Experiment gives GaSe (P63/mmc) a volume of 24.24 Å³/atom (diffraction). We ran PET-OMAD-S+D3(BJ) (machine-learned potential) on γ-GaSe and found that its V/N is 23 Å^3/atom.
We ran revPBE+D3(BJ) on a sheet of Sb2Cl3I3 in P31m (2 layers) (remark: doubtful) and found that its electron affinity is 4.8 eV.
We ran DFT (PBE) on P incorporated on the Sb sublattice in HgSb$_2$O$_6$ in P$\bar{3}$1m (1 in 6) and found that its cell length a is 5.243 angstrom, its c lattice constant is 5.033 angstrom, its average bond length at the dopant site (6 nearest neighbors) is 1.751 angstrom and its volume change per atom is -4.250 %.
In the lab, NbCr2 (Fd-3m) shows a volume of 14.13 Å³/atom (diffraction). We ran DFT (PBEsol) on NbCr2 in P63/mmc and found that its V/N is 14 Å^3/atom.